Simulation summary

Q: What does PBEsol give for WTiC (space group P-3m1) (remark: without LO-TO splitting)?
A: The top zone-centre optical mode is 680 1/cm.

Q: What does r²SCAN give for Na₃Au₃H₄F₂ (space group Cm) (remark: doubtful)?
A: The hole effective mass mh* harmonically averaged over directions is 2.833 mₑ.

Q: What does SOGGA11-X give for CdHg2ZnTe2S2 (space group Cm) (remark: doubtful: it includes the strain energy of another functional's geometry)?
A: The formation energy referenced to the Cm phases of CdHg₂ZnTe₄ and CdHg₂ZnS₄ is 57.43 meV atom⁻¹.

Task: estimate the PBEsol result for low-pressure Mg₃BN₃ (+1% (112̄0) biaxial strain).
Answer: strain energy Es 1.349 meV atom⁻¹ and half-trace of the in-plane stress tensor (compression negative) 1.846 GPa

Task: estimate the PET-OMAD-S (machine-learned potential) result for Y₃InAg₂ (space group P3̄m1).
Answer: enthalpy of formation -0.4 eV/atom

Task: estimate the r²SCAN result for KRb₂Cu₃P₂ (space group R3̄m).
Answer: enthalpy of formation -0.4 eV/atom

Task: estimate the r²SCAN result for MgGaAsO (space group Pca2₁) (remark: without LO-TO splitting).
Answer: top zone-centre optical mode 454 1/cm

Task: estimate the HSE06 result for RbYTe₂ (space group R3m) (in the unit cell of CsYTe₂).
Answer: theoretical min. direct gap 2.522 eV

Q: What does HISS give for HgZnTe2 (space group P-4m2)?
A: The V/N is 31 Å³ per atom.

Task: estimate the SCAN result for TiWS₂Te₂ (space group P6̄m2).
Answer: largest on-site spin moment 0.146 μ_B

Q: What does MACE-MPA-0+D3(BJ) (machine-learned potential) give for SiSbTe3 (space group R-3)?
A: The bulk modulus B0 is 21 GPa.

Task: estimate the HSE06 result for Mo₂VSi₆ (space group C222) (in the unit cell of Ti₂VSi₆).
Answer: electronic density of states near the Fermi level (within about 0.2 eV) 0.244 states/eV per atom

Q: What does LDA+SOC give for SrPbFeTaO₆ (space group F4̄3m) (remark: not the ground state)?
A: The magnetic moment per atom is 0.4 μB/atom.

Q: What does PBEsol give for Ba₃SrO₈ (space group Imm2)?
A: The me* is 0.98 mₑ.

Task: estimate the PBEsol result for Cd₂Be₃S₂Te₃ (space group R3m).
Answer: V/N 23 Å³ per atom

Task: estimate the PBEsol result for Si₇C (space group Pmm2) (uniaxially strained by -2.4% along [100]).
Answer: theoretical band gap Eg 0.0 eV

Q: What does TM give for SrCu₃S₂O₂ (space group Amm2) (remark: doubtful: it includes the strain energy of another functional's geometry)?
A: The enthalpy of formation is -0.7 eV/atom.

Task: estimate the r²SCAN result for AlPS₄ (space group I4̄) (+1.5% (001) biaxial strain).
Answer: lattice parameter a 5.674 Å, lattice parameter c 8.568 Å, calculated density 2.242 g/cm3, mean nearest-neighbour distance 2.087 Å, shortest P–neighbor distance in the first coordination shell 2.050 Å and maximum first-shell bond length around phosphorus 2.050 Å

Task: estimate the rev-vdW-DF2 result for BTeF (space group P3m1).
Answer: lowest optical phonon frequency at Γ (imaginary shown as negative) 180.5 1/cm

Q: What does r2SCAN+D3(BJ)-ATM give for Li2YSbTe4 (space group P2/m)?
A: The hole effective mass mh* harmonically averaged over directions is 0.237 mₑ.

Task: estimate the PBEsol result for Ta2PtAg3 (space group R-3m).
Answer: elastic stiffness constant C33 244.6 GPa, elastic stiffness constant C44 71.45 GPa, ν_VRH 0.353, vL (polycrystal) 4.256 km s⁻¹, aggregate shear-wave velocity VS 2.028 km s⁻¹ and Debye temperature from elastic wave velocities 265.1 K

Q: What does r2SCAN+SOC give for Rb₂LaBiS₄ (space group P2/m)?
A: The hole effective mass mh* harmonically averaged over directions is 0.705 mₑ.

Task: estimate the vdW-DF3-opt1 result for CdSn₄Te₅ (space group I4).
Answer: enthalpy of formation -0.3 eV/atom

Q: What does PET-MAD-S 1.6 (machine-learned potential) give for Rb2CaCdAs2 (space group P-4m2)?
A: The V/N is 32 Å³ per atom.

Task: estimate the SevenNet-0 (machine-learned potential) result for Ga4BSb5 (space group R3m).
Answer: V/N 27 Å³ per atom

Q: What does PET-OMat-S (machine-learned potential) give for In₄AlSb₅ (space group R3m)?
A: The bulk modulus B0 is 41 GPa.

Task: estimate the PBEsol+DMFT result for K₂AgRhH₆ (space group P3̄m1).
Answer: largest long-lived d-shell local moment in the paramagnetic state 0.018 μ_B and largest instantaneous d-shell moment m_inst 1.066 μ_B

Task: estimate the PBEsol+D3 result for B₂AsSb (space group R3m) (+0.8% (0001) biaxial strain).
Answer: strain energy Es 1.718 meV atom⁻¹ and half-trace of the in-plane stress tensor (compression negative) 2.391 GPa

Q: What does sX-LDA give for CdI2-type HfSe₂ (uniaxially strained by -2% along [0001])?
A: The theoretical min. direct gap is 1.638 eV.
In experiments on unstrained HfSe2 (1T, P-3m1), the smallest direct gap is 2.02 eV (reflectivity).

Task: estimate the SOGGA result for In₄P₃Bi (space group Amm2).
Answer: V/N 28 Å³ per atom

Task: estimate the BEEF-vdW result for CuInSn₂O₆ (space group R3).
Answer: enthalpy of formation -1.4 eV/atom

Task: estimate the PET-MAD-S 1.6 (machine-learned potential) result for PbZn₄SeTe₄ (space group I4/mmm).
Answer: lowest optical phonon frequency at Γ (imaginary shown as negative) -67.53 1/cm